First-principles data

According to MACE-MPA-0 (machine-learned potential), Mg₂Sc₃Cu (#123) has an isotropic shear modulus μ (Hill approximation) of 25.50 GPa, a VRH Young's modulus of 66.01 GPa, an elastic stiffness coefficient c11 of 93.92 GPa, an elastic stiffness coefficient c12 of 27.71 GPa, an elastic stiffness coefficient c13 of 48.24 GPa and an elastic stiffness coefficient c33 of 54.48 GPa.
At the HSE06 hybrid DFT level, La₂Ba₂S₃OCl₂ (#6) shows an electron effective mass m* of 0.58 m₀.
At the MACE-MPA-0+D3(BJ) (machine-learned potential) level, AlInSi2S6 (Cm) (+2.4% uniaxial strain along [100], other dimensions held) shows a minimum optical phonon frequency ω_min at the Γ point (imaginary modes negative) of 48.56 1/cm.
At the HSE06 hybrid DFT level, K2CdCl2Br2 (I4/mmm) shows an electron effective mass m* of 0.44 m₀.
According to PET-OMAD-S (machine-learned potential), PdAuZn (I4mm) (+0.75% biaxial strain in the (001) plane) has a minimum optical phonon frequency ω_min at the Γ point (imaginary modes negative) of 101.8 1/cm.
According to LDA+SOC, β-tin (#141) has a D(E) averaged from about 0.2 eV below to about 0.2 eV above EF of 0.459 states/eV per atom and a Fermi-surface average of vF of 12.65 10⁵ m/s.
According to HSE06 hybrid DFT, CsNaS (#129) has a theoretical electronic band gap of 3.49 eV.
According to HSE06 hybrid DFT, Cd₆S₄TeSe (#8) has a theoretical electronic band gap of 1.88 eV.
At the r2SCAN meta-GGA level, InAl₃N₂As₂ (#156) (remark: without LO-TO splitting) shows a highest optical phonon frequency at Γ of 688 1/cm.
According to rev-vdW-DF2, BTeF (R3m) (remark: doubtful) has a harmonic average of the effective mass of holes over crystal directions of 0.262 m₀.
At the r2SCAN meta-GGA level, Ga₃AlSbAs₃ (#25) shows a theoretical smallest valence-to-conduction band gap at the same k-point of 0.720 eV.
At the HSE06 hybrid DFT level, SnGe₄C (#119) (under 3 GPa pressure) shows a minimum optical phonon frequency ω_min at the Γ point (imaginary modes negative) of 54.39 1/cm.
At the HSEsol level, CrB-type scandium monosilicide (#63) (under 5 GPa pressure) shows a mean atomic volume of 16.9 Å³/atom.
According to WC, calcite-type magnesium carbonate ((0001) biaxial strain, ε = +1.5%) has a mean atomic volume of 9.6 Å³/atom. In experiments on unstrained MgCO3 (R-3c), the volume is 9.30 Å³/atom (diffraction).
According to non-SCC DFTB (tight binding), β-cristobalite SiO2 (I-42d) (+1.6% biaxial strain in the (001) plane) has a mean atomic volume of 14.4 Å³/atom. As measured, unstrained SiO2 (P3121) has a volume of 12.56 Å³/atom (diffraction).
According to TPSS, TiPdAs (#189) has a D(E) averaged from about 0.2 eV below to about 0.2 eV above EF of 0.694 states/eV per atom, a spin polarisation near the Fermi level of 16.98 % and a largest on-site spin moment of 0.433 μ_B.
According to HISS+SOC, CdHg₅S₄Se₂ (#1) has a theoretical electronic band gap of 1.78 eV.
At the HSE06 hybrid DFT level, NaBeBi (P63/mmc) (remark: doubtful) shows an electron effective mass m* of 0.13 m₀.
At the HSEsol level, Cr2Ni (Fmmm) shows a minimum optical phonon frequency ω_min at the Γ point (imaginary modes negative) of 75.28 1/cm.
According to r2SCANh, Mg₃ZnO₄ (#221) (uniaxial strain ∥ [111]: -4.5%, transverse dimensions constant) has a theoretical smallest valence-to-conduction band gap at the same k-point of 5.387 eV.
At the MS0 level, C15 TaCo₂ shows an E_form of -0.25 eV/atom.
At the r2SCAN meta-GGA level, AlBAs₂ (#115) ((001) biaxial strain, ε = -0.5%) shows a theoretical smallest valence-to-conduction band gap at the same k-point of 1.025 eV.
According to r2SCAN+SOC, Ba₅In (#123) (+2.4% (100) biaxial strain, out-of-plane dimension fixed) has a D(E) averaged from about 0.2 eV below to about 0.2 eV above EF of 1.433 states/eV per atom, an E(ε) − E(0) of 5.069 meV per atom and an average in-plane normal stress (+ tensile, − compressive) of 0.593 GPa.
At the GFN1-xTB (tight binding) level, Al4As3Sb (Pmm2) shows a minimum optical phonon frequency ω_min at the Γ point (imaginary modes negative) of -29.06 1/cm.
According to HISS, Ta₆W₄CuRh (#139) has a mean atomic volume of 16.4 Å³/atom.
At the LDA+SOC level, C₃IN (#11) (under 6 GPa pressure) (remark: without LO-TO splitting) shows a highest optical phonon frequency at Γ of 2260 1/cm.
At the EV93 level, NaKPdC₂ (#156) (remark: doubtful) shows a harmonic average of the effective mass of holes over crystal directions of 0.842 m₀.
At the SCAN level, NaInPbO₄ (#82) (remark: doubtful: it includes the strain energy of another functional's geometry) shows an E_form of -1.25 eV/atom.
At the DFT (PBEsol) level, gallium (#166) (under 2 GPa pressure) shows a D(E) averaged from about 0.4 eV below to about 0.4 eV above EF of 0.258 states/eV per atom.
At the DFT (PBEsol) level, Sc3NiCu2 (Cmmm) (-1.5% biaxial strain in the (001) plane) (remark: without LO-TO splitting) shows a highest optical phonon frequency at Γ of 249 1/cm.
At the PET-OMat-S (machine-learned potential) level, Hf₂Nb₂PdIn (#6) (remark: doubtful: the cell and its end members may not have kept one structure) shows a mixing energy relative to Nb₄PdIn and Hf₄PdIn in the Cmmm structure of 47.06 meV per atom.
According to MS-PBEl, Mg₂Cd₅STe₆ (#160) has a theoretical electronic band gap of 0.75 eV.